At the PBEsol level, a (100)-oriented surface of AlO₄Ta [C2/m] (11.6 Å thick film) shows a calculated band gap of 3.89 eV.
According to PBEsol, tetragonal O₂Zr has a lattice constant a of 3.584 Å and a lattice constant c of 5.177 Å. As measured, it has a = 5.11 Å (tetragonal, face-centred fluorite-type cell).
At the PBEsol level, Al₂As₂GaInSb₂ [Pmm2] shows a volume of 27.1 Å³ per atom.
According to PBE, a (100)-oriented surface of B₂FeNi [I-4m2] (4.4 Å thick film) has a density of states within about 0.2 eV of the Fermi level of 0.603 states/eV per atom, a spin polarisation near the Fermi level of -33.70 % and a largest spin moment on one atom of 1.966 μB.
According to HSEsol, a (111)-oriented surface of Ge (H-terminated 16.6 Å slab) has a calculated band gap of 0.78 eV.
According to PBE, a (10-11)-oriented surface of hcp Rh [P6₃/mmc] (10.3 Å thick film) has a density of states within about 0.2 eV of the Fermi level of 1.715 states/eV per atom.
At the r2SCAN+D3(BJ)-ATM level, a (11-20)-oriented surface of AlHf [P-6m2] (10.7 Å thick film) shows a density of states within about 0.2 eV of the Fermi level of 0.543 states/eV per atom.
At the LDA level, the (010) surface of MnFe3 [C2/m] (3.6 Å film) (remark: doubtful) shows a surface energy of 3.74 J/m².
At the r²SCAN level, Au₃Pd₅ [I4/mmm] shows a calculated band gap of 0.00 eV.
At the HSEsol level, a (110)-oriented surface of rock-salt BaTe (9.8 Å thick film) shows a calculated band gap of 2.18 eV.
According to PBE, a (010)-oriented surface of monoclinic HfO₂ (7.7 Å thick film) has a calculated band gap of 2.04 eV. Experiment gives bulk HfO2 (monoclinic, P21/c) a band gap of 5.8 eV.
According to PBEsol, a mercury dopant on a gold site (Hg_Au) in AuCuSn₂ [P-3m1] (Hg doping level: 25%) has a lattice constant a of 4.271 Å, a lattice constant c of 5.253 Å, a mean distance from the doped site to its 8 nearest neighbours of 2.860 Å and a change in volume per atom of 2.241 %.
According to LDA, a (100)-oriented surface of β-Ga₂O₃ [C2/m] (17.9 Å thick film) has an electron affinity of 5.22 eV. Experimentally, it has an electron affinity of 4 eV (single crystal, (100) face, photoemission spectroscopy).
According to PET-OMat-S+D3(BJ) (machine-learned potential), BrCa₂Cl₅Cs₂ [I4/mmm] has a formation energy of -2.53 eV per atom.
According to PBE+D3(BJ), a neutral magnesium antisite on the zinc site (Mg_Zn) in ordered Mg₀.₅Zn₀.₅O [R-3m] (+2.4% biaxial strain in the (0001) plane (cubic {111}), 28-atom supercell, referenced to the pure elements) (remark: doubtful: it includes the strain energy of another functional's geometry) has a formation energy of -2.93 eV.
At the PET-OMAD-S (machine-learned potential) level, Cd₃SSeTe [Imm2] shows a shear modulus (Hill average) of 14.90 GPa and a Young's modulus (Hill average) of 40.63 GPa.